Calculated properties

GGA-PBEsol run on Hg2SSe in #156 finished: lowest optical phonon at the zone centre (negative if imaginary) = 18.68 cm⁻¹
optB86b-vdW run on MoVS4, free-standing 2D crystal, uniaxially strained in-plane by -1%, normal to a shortest lattice vector finished: work function = 6.09 eV
PET-OMat-S (machine-learned potential) run on MnFeCo2Ni4 in C2/m finished: bulk modulus = 183 GPa
PBEsol+D3 run on anti-Ruddlesden–Popper Ba4As2O, biaxially strained by +0.8% in the (100) plane finished: volume = 32.1 Å³/atom
GGA-PBE run on CoPdSi2 in #26, lattice parameters set to PtPdSi2 values finished: calculated band gap = 0.00 eV
GGA-PBE run on Ti2MoCo in #10 finished: density of states within about 0.2 eV of the Fermi level = 1.013 states/eV per atom, mean Fermi velocity = 2.903 10⁵ m/s
PET-OMAD-S (machine-learned potential) run on YSc2N3 in #71, at 6 GPa finished: volume = 11.9 Å³/atom
PBE0@PBE run on WMoS4 in #187, +3% (0001) biaxial strain, out-of-plane dimension fixed finished: calculated band gap = 1.56 eV; vs expt.: unstrained WMoS4 (alloy, P63/mmc): band gap 1.4 eV (photoluminescence at ambient conditions)
PET-OMAD-S+D3(BJ) (machine-learned potential) run on KLiS in #194 finished: bulk modulus = 33 GPa
LDA (VWN) run on Pd2In2Bi in #156 finished: density of states within about 0.2 eV of the Fermi level = 0.458 states/eV per atom
rigid-ion Morse (force field) run on Ca2TiSiO6 in #123 finished: volume = 10.5 Å³/atom; vs expt.: Ca2TiSiO6 (Fm-3m): volume 10.17 Å³/atom (diffraction)
GGA-PBEsol run on In4Ga2P3As3 in #8, biaxially strained by -1% in the (001) plane finished: volume = 24.5 Å³/atom